DFT results

1. ZrNbSi4 in P2/c: SevenNet-0 (machine-learned potential) GH 50.93 GPa, E_Hill 136.1 GPa, Poisson's ratio (Voigt–Reuss–Hill average) 0.336, aggregate compressional wave velocity VP 6.285 km/s, vt (polycrystal) 3.126 km/s, Debye temperature ΘD from the average sound velocity 416.7 K
2. RuNiSi2 in Pmc21: PBEsol GH 116.0 GPa, E_Hill 293.9 GPa, Poisson's ratio (Voigt–Reuss–Hill average) 0.267, aggregate compressional wave velocity VP 7.153 km/s, vt (polycrystal) 4.034 km/s, Debye temperature ΘD from the average sound velocity 574.5 K
3. RuFe in Pm-3m: r²SCAN (remark: doubtful) GH 103.7 GPa, E_Hill 270.1 GPa, elastic stiffness coefficient c11 328.3 GPa, elastic stiffness coefficient c12 178.3 GPa, elastic stiffness coefficient c44 128.7 GPa, Poisson's ratio (Voigt–Reuss–Hill average) 0.303
4. InGa7Se4S4 in Cm: PET-OMAD-S+D3(BJ) (machine-learned potential) GH 21.95 GPa, E_Hill 55.44 GPa
5. Ga2ScAlO6 in R3: SevenNet-0 (machine-learned potential) GH 81.87 GPa, E_Hill 215.4 GPa, elastic stiffness coefficient c11 337.6 GPa, elastic stiffness coefficient c12 161.4 GPa, elastic stiffness coefficient c13 117.0 GPa, elastic stiffness coefficient c33 297.0 GPa
6. Pt2Ni2GeSi in P-6m2: MACE-MPA-0 (machine-learned potential) GH 28.56 GPa, E_Hill 81.61 GPa, elastic stiffness coefficient c11 257.2 GPa, elastic stiffness coefficient c12 216.6 GPa, elastic stiffness coefficient c13 151.1 GPa, elastic stiffness coefficient c33 208.8 GPa
7. Ti4In2NO in P-3m1: MACE-MPA-0 (machine-learned potential) GH 69.37 GPa, E_Hill 178.1 GPa, elastic stiffness coefficient c11 215.1 GPa, elastic stiffness coefficient c12 77.69 GPa, elastic stiffness coefficient c13 99.01 GPa, elastic stiffness coefficient c33 268.9 GPa
8. CaZrNi10 in P6/mmm: PET-OMat-S (machine-learned potential) GH 75.26 GPa, E_Hill 194.2 GPa, elastic stiffness coefficient c11 246.6 GPa, elastic stiffness coefficient c12 108.2 GPa, elastic stiffness coefficient c13 95.24 GPa, elastic stiffness coefficient c33 299.0 GPa
9. Sc2In2AlN5 in Cm: PBEsol GH 119.8 GPa, E_Hill 299.5 GPa, Poisson's ratio (Voigt–Reuss–Hill average) 0.251, aggregate compressional wave velocity VP 7.627 km/s, vt (polycrystal) 4.399 km/s
10. ZrCrN2 in P-6: SevenNet-l3i5 (machine-learned potential) GH 40.48 GPa, E_Hill 114.7 GPa, elastic stiffness coefficient c11 325.0 GPa, elastic stiffness coefficient c12 247.9 GPa, elastic stiffness coefficient c13 126.1 GPa, elastic stiffness coefficient c33 423.3 GPa
11. GeSSe in P3m1: LDA GH 18.14 GPa, E_Hill 47.74 GPa, elastic stiffness coefficient c11 113.6 GPa, elastic stiffness coefficient c12 64.76 GPa, elastic stiffness coefficient c13 22.23 GPa, elastic stiffness coefficient c33 34.87 GPa
12. ordered In0.75Al0.25P in P3m1: PBEsol GH 34.06 GPa, E_Hill 88.07 GPa, elastic stiffness coefficient c11 119.4 GPa, elastic stiffness coefficient c12 51.03 GPa, elastic stiffness coefficient c13 38.85 GPa
13. In6AsSb5 in P3m1: SevenNet-0 (machine-learned potential) GH 12.74 GPa, E_Hill 34.37 GPa, elastic stiffness coefficient c11 55.92 GPa, elastic stiffness coefficient c12 29.67 GPa, elastic stiffness coefficient c13 27.97 GPa, elastic stiffness coefficient c33 59.16 GPa
14. SrNbO2S in P4/mmm: MACE-MPA-0 (machine-learned potential) GH 52.00 GPa, E_Hill 136.3 GPa, elastic stiffness coefficient c11 280.3 GPa, elastic stiffness coefficient c12 103.8 GPa, elastic stiffness coefficient c13 47.10 GPa, elastic stiffness coefficient c33 172.9 GPa
15. Li4NCl in R-3m: PBEsol GH 31.78 GPa, E_Hill 76.11 GPa, elastic stiffness coefficient c11 95.46 GPa, elastic stiffness coefficient c12 25.77 GPa, elastic stiffness coefficient c13 15.80 GPa
16. Cd3H4O5 in P-3m1: rev-vdW-DF2 GH 19.05 GPa, E_Hill 50.89 GPa, elastic stiffness coefficient c11 110.0 GPa, elastic stiffness coefficient c12 57.96 GPa, elastic stiffness coefficient c13 22.63 GPa
17. In5P2As2Sb in I-4m2: PET-OMAD-S+D3(BJ) (machine-learned potential) GH 24.52 GPa, E_Hill 64.65 GPa, elastic stiffness coefficient c11 96.78 GPa, elastic stiffness coefficient c12 30.88 GPa, elastic stiffness coefficient c13 49.82 GPa, elastic stiffness coefficient c33 79.94 GPa
18. Ca2ZrTiO6 in Pmm2: rigid-ion Morse (force field) (remark: doubtful: it relaxed to a cell whose proportions differ from the given one's by over 8%) GH 83.83 GPa, E_Hill 213.4 GPa, Poisson's ratio (Voigt–Reuss–Hill average) 0.273, aggregate compressional wave velocity VP 8.123 km/s, vt (polycrystal) 4.539 km/s, Debye temperature ΘD from the average sound velocity 642.0 K
19. Mg3Zn3In4N8 in C2: PET-OMat-S (machine-learned potential) GH 27.58 GPa, E_Hill 72.41 GPa, Poisson's ratio (Voigt–Reuss–Hill average) 0.313, aggregate compressional wave velocity VP 4.310 km/s, vt (polycrystal) 2.249 km/s, Debye temperature ΘD from the average sound velocity 309.2 K
20. Ca3SSe2 in P-6m2: PBE GH 30.00 GPa, E_Hill 74.93 GPa, elastic stiffness coefficient c11 89.14 GPa, elastic stiffness coefficient c12 30.34 GPa, elastic stiffness coefficient c13 24.91 GPa
21. GaSc2N3 in P3m1: PBE GH 50.31 GPa, E_Hill 134.6 GPa, elastic stiffness coefficient c11 231.4 GPa, elastic stiffness coefficient c12 116.7 GPa, elastic stiffness coefficient c13 116.2 GPa
22. ThNi2P2 in P4/nmm: SevenNet-l3i5 (machine-learned potential) GH 57.29 GPa, E_Hill 154.7 GPa, elastic stiffness coefficient c11 247.4 GPa, elastic stiffness coefficient c12 132.5 GPa, elastic stiffness coefficient c13 136.1 GPa, elastic stiffness coefficient c33 245.8 GPa
23. CdHg2SeTe2 in P3m1: PET-OMAD-S+D3(BJ) (machine-learned potential) GH 11.20 GPa, E_Hill 31.24 GPa, elastic stiffness coefficient c11 69.98 GPa, elastic stiffness coefficient c12 41.98 GPa, elastic stiffness coefficient c13 36.73 GPa, elastic stiffness coefficient c33 73.03 GPa
24. PbFeCO2 in P4/mmm: SevenNet-0 (machine-learned potential) GH 35.14 GPa, E_Hill 93.52 GPa, elastic stiffness coefficient c11 131.4 GPa, elastic stiffness coefficient c12 88.37 GPa, elastic stiffness coefficient c13 67.03 GPa, elastic stiffness coefficient c33 125.2 GPa
25. MgCo3O4 in Amm2: rigid-ion Morse (force field) (remark: not the ground state) GH 20.46 GPa, E_Hill 57.68 GPa
26. RuP2 in Pnnm, on the lattice of RuAs2: PET-MAD-S 1.6 (machine-learned potential) GH 115.1 GPa, E_Hill 274.6 GPa, Poisson's ratio (Voigt–Reuss–Hill average) 0.193, aggregate compressional wave velocity VP 7.531 km/s, vt (polycrystal) 4.647 km/s, Debye temperature ΘD from the average sound velocity 594.4 K
27. CoCuAl2 in Fm-3m: MACE-MPA-0 (machine-learned potential) GH 60.75 GPa, E_Hill 162.5 GPa, elastic stiffness coefficient c11 203.1 GPa, elastic stiffness coefficient c12 148.0 GPa, elastic stiffness coefficient c44 102.4 GPa, Poisson's ratio (Voigt–Reuss–Hill average) 0.337
28. TaBiV2O10 in P4: SevenNet-l3i5 (machine-learned potential) GH 39.90 GPa, E_Hill 82.35 GPa, Poisson's ratio (Voigt–Reuss–Hill average) 0.032, aggregate compressional wave velocity VP 3.947 km/s, vt (polycrystal) 2.744 km/s, Debye temperature ΘD from the average sound velocity 363.4 K
29. InBNP in P3m1: MACE-MPA-0 (machine-learned potential) GH 38.63 GPa, E_Hill 99.16 GPa, elastic stiffness coefficient c11 125.1 GPa, elastic stiffness coefficient c12 36.38 GPa, elastic stiffness coefficient c13 47.45 GPa, elastic stiffness coefficient c33 190.8 GPa
30. CuCo2AlO4 in C2/m: PET-OMAD-S (machine-learned potential) GH 79.61 GPa, E_Hill 209.4 GPa
31. rock salt SnS in Fm-3m: PBEsol GH 33.70 GPa, E_Hill 85.64 GPa, elastic stiffness coefficient c11 157.2 GPa, elastic stiffness coefficient c12 14.78 GPa, elastic stiffness coefficient c44 19.35 GPa, Poisson's ratio (Voigt–Reuss–Hill average) 0.271 [experimental value: SnS (Pnma): shear modulus 23.1 GPa (at room temperature, from the speeds of sound, on a sintered polycrystal), Young's modulus 39.6 GPa (ultrasonic pulse echo), Poisson's ratio 0.251 (polycrystal, 97% dense, ultrasonic longitudinal and transverse speeds)]
32. MgLaLuGe2 in Cmmm: SevenNet-l3i5 (machine-learned potential) GH 31.02 GPa, E_Hill 80.82 GPa, Poisson's ratio (Voigt–Reuss–Hill average) 0.303, aggregate compressional wave velocity VP 4.020 km/s, vt (polycrystal) 2.139 km/s, Debye temperature ΘD from the average sound velocity 247.8 K